compound & space group & system & functional & formation energy per atom [eV/atom] & experimental value \\
\hline
cubic Au & Im$\bar{3}$m & - & r²SCAN & 0.02 & - \\
monoclinic holmium sulfide Ho$_{5}$S$_{7}$ & C2/m & - & r²SCAN & -2.40 & - \\
monoclinic silver bismuth selenide Ag$_{3}$BiSe$_{4}$ & C2/m & - & r²SCAN & -0.19 & - \\
rhombohedral GeScSe & R$\bar{3}$m & - & r²SCAN+rVV10 & -1.19 & - \\
triclinic palladium fluoride Pd$_{2}$F$_{5}$ & P$\bar{1}$ & - & r²SCAN & -1.41 & - \\
tetragonal AgCuGeSe$_{4}$Zn & I$\bar{4}$ & - & r²SCAN+rVV10 & -0.38 & - \\
orthorhombic zirconium titanium arsenide ZrTiAs & Pnma & without spin polarization & r²SCAN+rVV10 & -1.12 & - \\
cubic scandium gallium antimonide Sc$_{32}$GaSb$_{31}$ & Im$\bar{3}$m & without spin polarization & r²SCAN & -0.67 & - \\
zircon-type HfO$_{4}$Si & - & - & r²SCAN & -3.45 & formation enthalpy = -2050 kJ/mol (powder, 298 K, drop solution calorimetry) \\
monoclinic molybdenum carbide Mo$_{5}$C$_{2}$ & C2/c & - & r²SCAN & -0.06 & - \\
orthorhombic AsGePZn & I2$_{1}$2$_{1}$2$_{1}$ & - & r²SCAN+rVV10 & -0.24 & - \\
Re3Ni & P63/mmc & - & r²SCAN & -0.12 & - \\
HfGe & Pnma & - & r²SCAN & -0.69 & - \\
monoclinic platinum telluride PtTe$_{5}$ & P2/m & - & r²SCAN+rVV10 & -0.17 & - \\
monoclinic hafnium telluride Hf$_{2}$Te & C2/m & - & r²SCAN & -0.56 & - \\
triclinic FLa$_{3}$Mo$_{4}$O$_{16}$ & P$\bar{1}$ & - & HSE & -2.66 & - \\